formula; space group; case; experiment; functional; result
rhombohedral MgZnO2; R3m; under 3 GPa; MgZnO2 (alloy, P63mc): band gap = 4.5 eV (film); DFT-LDA; calculated lowest direct bandgap 1.804 eV
rhombohedral Al2PBi; R-3m; -; -; LDA (VWN)+SOC; "DOS at E_F 0.408 states/eV per atom; mean Fermi speed 9.184 10⁵ m/s"
rhombohedral Ta4VC5; R-3m; -; -; optB88-vdW; N(E) within ~0.2 eV of E_F 0.389 states/eV per atom
CaZrSi2; Amm2; +1% biaxial strain in the (001) plane; -; PET-OMat-S (machine-learned potential); "strain energy E_s 2.505 meV atom⁻¹; average in-plane stress (tensile positive) 1.960 GPa"